DFT results

RbOH (rubidium hydroxide) (Cmcm), applied [010]–[001] shear of +1.5% by LDA => me* 0.39 m0
S (sulfur) (P3_221) by revPBE+D3(BJ) (remark: doubtful: it relaxed to a cell whose proportions differ from the given one's by over 8%) => bulk elastic modulus 23 GPa [experiment: S (Fddd): bulk modulus = 7.61 GPa (298 K)]
LiNbO3-type magnesium titanate by PBE => atomic volume 10.5 Å3/atom [experiment: MgTiO3 (R-3): volume = 10.25 Å³/atom (diffraction)]
GaIn2 (I4/mmm) by PBE+D3 => average DOS within approximately ±0.2 eV of the Fermi level 0.407 states/eV per atom
ordered Pd3Li3ZnSn0.5Ge0.5 (Fmm2) by PET-OMat-S (machine-learned potential) => bulk elastic modulus 83 GPa
CrNbSe4 (P-6m2) by rev-vdW-DF2 (remark: doubtful) => formation energy -0.65 eV/atom
Cd2Zn3Se3Te2 (R3m) by PBE+D3 (remark: doubtful: it includes the strain energy of another functional's geometry) => formation energy -0.52 eV/atom
MoZrN2 (P63/mmc) by MACE-MPA-0 (machine-learned potential) => bulk elastic modulus 330 GPa
ordered In0.5Ga0.5S, sheet, in-plane εxx = εyy = -2% by HSEsol (remark: doubtful) => electron affinity (EA) 3.82 eV
CuIn2 (Fm-3m) by LAK => average DOS within approximately ±0.2 eV of the Fermi level 0.345 states/eV per atom, mean magnitude of the group velocity on the Fermi surface 12.74 10⁵ m/s
B19 MoPt by PBEsol => formation energy -0.36 eV/atom
Li6O2ClBr (P4/mmm) by LDA => formation energy -1.97 eV/atom